DFT results

Ag6CaSr2, (10-10) slab, ~7 Å slab cut parallel to {11-20} of the hexagonal parent structure, with Cd occupying the outermost Ag sites
functional: hybrid DFT (HSE06)
vacuum work function: 3.39 eV

monoclinic Al3In4P5Sb2 in Cm, No. 8, neutral vacancy on the Al sublattice (V_Al) (site 3 of 3), 42-atom supercell
functional: hybrid DFT (HSE06)
largest local magnetic moment (spin contribution): 0.228 Bohr magnetons

tetragonal AgGa6 in P4/mmm, No. 123, neutral vacancy on the Ga sublattice (V_Ga) (12-fold site), 28-atom supercell
functional: DFT (r2SCAN)
average outward relaxation of the first-neighbor shell around the defect: -0.089 Å
greatest distance moved by any host atom: 0.103 Å

tetragonal AuP4Sn5 in I4/mmm, No. 139, (001) slab, d_slab = 13.8 Å
functional: rev-vdW-DF2
remark: doubtful: it includes the strain energy of another functional's geometry
surface energy: 0.54 J/m^2

Ag2CdZn3Ga2S8 in P1, Cl substituting for S (site 2 of 8), 1 in 16
functional: optPBE-vdW
net magnetic moment of the simulation cell (spin only): 0.924 Bohr magnetons
largest local magnetic moment (spin contribution): 0.265 Bohr magnetons

tetragonal nickel germanide in P4/nmm, No. 129, (001) slab, d_slab = 19.2 Å
functional: PET-OMat-S (machine-learned potential)
surface energy: 1.00 J/m^2

rhombohedral IrRh in R-3m, No. 166
functional: DFT (r2SCAN)
lattice constant a: 2.703 Å
lattice constant c: 13.23 Å

tetragonal niobium nitride in I41md, No. 109
functional: MACE-MPA-0+D3(BJ) (machine-learned potential)
mean atomic volume: 10.8 Å³ per atom
measured: NbN (Fm-3m): volume 10.57 Å³/atom (diffraction)

SrZrPt2, (110) film, about 10 Å thick (on the ordered crystal's own axes)
functional: DFT-PBEsol
lattice constant a: 4.791 Å
lattice parameter b: 7.383 Å
mean nearest-neighbour (NN) spacing: 2.800 Å
distance between the outermost atomic planes: 7.957 Å

monoclinic Co3Fe2Pt4 in C2/m, No. 12, (001) slab, d_slab = 22.5 Å
functional: DFT (LDA)
net spin moment: 1.37 μB per atom

tetragonal Fe4Hf5Mn in P4/mmm, No. 123
functional: DFT-PBEsol
mean atomic volume: 14.9 Å³ per atom

Co2S25 in P1, close pair
functional: PBEsol+DMFT
largest lasting magnetic moment of any d shell in the paramagnetic regime: 1.802 Bohr magnetons
largest instantaneous d-shell moment m_inst: 1.994 Bohr magnetons

BaMgZn2 in R-3m
functional: DFT-PBEsol
stiffness matrix element C33: 47.15 GPa
stiffness matrix element C44: 5.13 GPa
Poisson's ratio (Voigt–Reuss–Hill average): 0.340

cubic Cs2H6Pd in Fm-3m, No. 225
functional: DFT-PBEsol
mean atomic volume: 19.4 Å³ per atom

orthorhombic CoFePt in Imm2, No. 44, (100) slab, d_slab = 5.3 Å
functional: DFT (r2SCAN)
average DOS within approximately ±0.2 eV of the Fermi level: 0.759 states/eV per atom
spin polarization ratio near the Fermi energy: -60.83 %
largest local magnetic moment (spin contribution): 3.228 Bohr magnetons

cubic hafnium(IV) nitride in I-43d, No. 220, Mn substitutional on Hf (Mn_Hf), 16.7% Mn substitution
functional: DFT (LDA)
net magnetic moment of the simulation cell (spin only): 3 Bohr magnetons
largest local magnetic moment (spin contribution): 2.458 Bohr magnetons